DFT results

rhombohedral In5PSb4 [R3m] by PBE+D3 (remark: doubtful: it includes the strain energy of another functional's geometry) → energy of formation -0.1 eV/atom
tetragonal silver metaborate (AgBO2) [I-42d] by MACE-MPA-0 (machine-learned potential) (remark: without LO-TO splitting) → top optical phonon 938 cm-1
AlGaN2 [P3m1], -1.5% uniaxial strain along [1-100], other dimensions held by TASK → computed smallest direct gap 4.050 eV
tetragonal Pb2HfZrO6 [P4/mmm] by MACE-MPA-0+D3(BJ) (machine-learned potential) → volume 14 Å³/atom
tetragonal lutetium tantalate (LuTaO4) [P-4m2], P = 6 GPa by DFT-PBE → change in volume -3.160 %
Sn4Ge3C [P-43m] by DFT (LDA) → volume 25 Å³/atom
cubic K2SrNiN6O12 [Fm-3], P = 1.5 GPa by BLYP → largest spin moment on one atom 1.363 μB
cubic SrTiO3 [Pm-3m], at 20 GPa by rigid-ion Morse (force field) → volume 11 Å³/atom; vs experiment: SrTiO3 (Pm-3m) at ambient pressure: volume = 11.91 Å³/atom (diffraction)